| formula | space group | system | method | volume per atom [A^3/atom] | measured |
|---|---|---|---|---|---|
| ordered Ga0.5Al0.5Sb | Pmn2_1 | - | PET-OMat-S (machine-learned potential) | 30.1 | - |
| Al1 As2 B4 Sb3 | Imm2 | - | DFT (r2SCAN) | 18.1 | - |
| Cd1 In2 O6 Zn2 | R3m | - | N12 | 13.4 | - |
| ordered Cd0.75Zn0.25S0.125Se0.875 | P3m1 | +4.5% biaxial strain in the (0001) plane | DFT-PBEsol | 27.6 | - |
| Ag1 In1 Sn1 | P6_3mc | - | r2SCAN+rVV10 | 24.0 | - |
| Br3 Ga1 K1 | C2/m | - | PET-OMat-S (machine-learned potential) | 38.3 | - |
| As1 At3 | R-3 | at 1.5 GPa | rVV10 | 37.9 | - |
| ordered ZrTiGe0.5Si0.5 | P4mm | +1% biaxial strain in the (001) plane | rVV10 | 18.5 | - |
| ZnCu | P-6m2 | - | AM05 | 12.4 | ZnCu (Pm-3m): volume 12.77 Å³/atom (diffraction) |
| Ge1 Li2 Ra1 Se4 | I-42m | -0.8% biaxial strain in the (001) plane | B3PW91 | 26.9 | - |
| Cu1 In1 Mg2 | Cmmm | - | DFT (LDA) | 18.1 | - |
| Ge2 P1 Ti3 Zr3 | P-62m | - | r2SCAN+SOC | 17.5 | - |
| SbTe5 | P2/m | +2% biaxial strain in the (001) plane | HSEsol | 31.7 | - |
| Sc1 Sn1 Te1 | P4/nmm | +0.5% biaxial strain in the (001) plane | DFT (r2SCAN) | 25.5 | - |
| ordered W1.5Mo0.5Ru | Cmmm | - | PET-OMat-S (machine-learned potential) | 15.4 | - |
| Cu1 N1 Sc1 Y2 | P4/mmm | - | DFT-PBEsol | 19.1 | - |
| Al1 Sc1 Sn1 | I4/mmm | - | DFT-PBEsol | 20.5 | - |
| A15 Zr3Sn | - | - | DFT (r2SCAN) | 22.4 | volume 22.31 Å³/atom (diffraction) |
| stannite Ag2CdSnSe4 | - | - | PET-OMAD-S (machine-learned potential) | 27.2 | - |
| ZrNb2N3 | P4/nmm | - | r2SCAN+SOC | 11.2 | - |
| Al2Sn2Se3S | Fmm2 | - | DFT (LDA) | 24.1 | - |
| Al1 La3 S1 | Pm-3m | - | M06-SX | 33.2 | - |
| O1 Sr1 | P6_3/mmc | - | DFT (r2SCAN) | 20.3 | O1 Sr1 (Fm-3m): volume 14.99 Å³/atom (diffraction) |
| Co2NiAl3 | C2/m | - | BEEF-vdW | 12.3 | - |
| ordered Ge0.5Si0.5C | P-4m2 | at 5 GPa | DFT (r2SCAN) | 10.9 | - |
| CoSn2 | Fm-3m | -1% biaxial strain in the (001) plane | hybrid DFT (HSE06) | 18.7 | unstrained CoSn2 (I4/mcm): volume 18.42 Å³/atom (diffraction) |
| Ag5 Cd1 | F-43m | - | hybrid DFT (HSE06) | 19.6 | - |
| Hf2S | P-3m1 | - | PET-MAD-S 1.6 (machine-learned potential) | 19.3 | - |
| Al1 Mg2 Na1 Te4 | I-42m | - | DFT-PBEsol | 33.5 | - |
| monoclinic HfO2 | - | -2.4% uniaxial strain along [100] | DFT (r2SCAN) | 11.2 | unstrained HfO2 (P21/c): volume 11.53 Å³/atom (diffraction) |
| ordered In0.75Al0.25N | Cm | - | DFT (r2SCAN) | 14.8 | - |
| Cr2 Pt1 | Fd-3m | - | DFT-PBEsol | 12.4 | - |